We ran HSE06 on Ag3SbO4 [P-43n] (+2% uniaxial strain along [110]) (remark: doubtful) and found that its calculated minimum vertical band gap is 0.849 eV.
When In2AlGaS4 [Cm] (+1% biaxial strain in the (010) plane, other dimensions held) is calculated with r2SCAN, the calculated minimum vertical band gap is 1.883 eV.
When ZrGeO4 [Cmmm] (-3% biaxial strain in the (001) plane) is calculated with GAM, the calculated minimum vertical band gap is 1.516 eV.
When CdI2-type tin diselenide (under +1.12% shear between [11-20] and [0001]) is calculated with HSE06+D3, the calculated minimum vertical band gap is 1.952 eV, the E_strain is 0.062 meV per atom and the shearing stress (τ) is 0.065 GPa. Experiment gives unstrained SnSe2 (CdI2 type, P-3m1) a smallest direct gap of 1.62 eV (single crystal, 300 K, forbidden direct transitions, optical absorption edge).
We ran GFN1-xTB (tight binding) on SnGe4Si7 [P3m1] (remark: doubtful: the gap is so narrow that the bands may be crossed or inverted) and found that its calculated minimum vertical band gap is 0.235 eV.
When AgAlS2 (silver aluminum sulfide) [P3m1] (+0.75% biaxial strain parallel to (11-20)) is calculated with DD-RSH-CAM, the calculated minimum vertical band gap is 3.099 eV. Experiment gives unstrained AgAlS2 (I-42d) a band gap of 3.13 eV (single crystal, room-temperature gap).
We ran HSE06 on Cd5Hg3S8 [P3m1] and found that its calculated minimum vertical band gap is 1.226 eV.
We ran HSE06 on hafnium platinum sulfide (HfPt4S10) [C2/m] (same cell size and shape as HfSn4S10) and found that its calculated minimum vertical band gap is 1.889 eV.
We ran TPSS on zirconium ruthenium bromide (ZrRuBr6) [P31m] and found that its calculated minimum vertical band gap is 1.480 eV.
When gamma-indium monoselenide (ε_[1-100] = -1.5%, uniaxial) is calculated with B3LYP, the calculated minimum vertical band gap is 1.456 eV. Experiment gives unstrained InSe (rhombohedral, R3m) a smallest direct gap of 1.35 eV.
We ran SCAN0 on Cd5PbSe4Te2 [P3m1] and found that its calculated minimum vertical band gap is 2.000 eV.
When NaIn2Br3 [Immm] is calculated with LDA, the calculated minimum vertical band gap is 1.696 eV.
When InGaSe2 [P3m1] (at 2 GPa) is calculated with r2SCAN+D4, the calculated minimum vertical band gap is 0.902 eV.
When ordered Ga0.5Al0.5N [R3m] is calculated with evGW0@r2SCAN, the calculated minimum vertical band gap is 4.506 eV.
When Sr3STe2 [I4/mmm] is calculated with DD-r2SCANH, the calculated minimum vertical band gap is 3.236 eV.
We ran RS-DDH on calcium cadmium zinc telluride (CaCd2Zn2Te5) [R3m] (ε_[0001] = +0.75%, uniaxial) and found that its calculated minimum vertical band gap is 1.597 eV.
When β-mercury sulfide [F-43m] (+1% strain along [001], no Poisson relaxation) is calculated with HSE06, the calculated minimum vertical band gap is 0.384 eV, the E_strain is 1.005 meV per atom and the tension-positive uniaxial stress is 0.807 GPa. In experiments on HgS (F-43m), the optical gap is 0.54 eV (film, absorption edge from transmission and reflection).
We ran r2SCAN on ZnIn2SnN4 [I-4] (on the lattice of ZnGa2SnN4) and found that its calculated minimum vertical band gap is 0.469 eV.
We ran HSE06 on thallium copper indium chloride (TlCu2InCl6) [R-3] (at 2 GPa) and found that its calculated minimum vertical band gap is 3.239 eV.
When Mg4Hg2SeTe5 [P3m1] (ε_[11-20] = +1.6%, uniaxial) is calculated with r2SCANh, the calculated minimum vertical band gap is 0.719 eV.
We ran AM05 on ordered CdIn0.5Al1.5O4 [R-3m] (same cell size and shape as Zn2InAl3O8) and found that its calculated minimum vertical band gap is 2.677 eV.
When calcium gallium oxide (Ca3Ga2O6) [I4/mmm] (at 6 GPa) is calculated with PBEsol, the calculated minimum vertical band gap is 2.760 eV.
When ordered Mg0.5Zn0.5Se [R3m] (-3.6% biaxial strain parallel to (0001)) is calculated with PBEsol+D3(BJ), the calculated minimum vertical band gap is 1.568 eV.
When In3GaAlN5 [Cm] (at 4 GPa) is calculated with HSE06, the calculated minimum vertical band gap is 1.633 eV.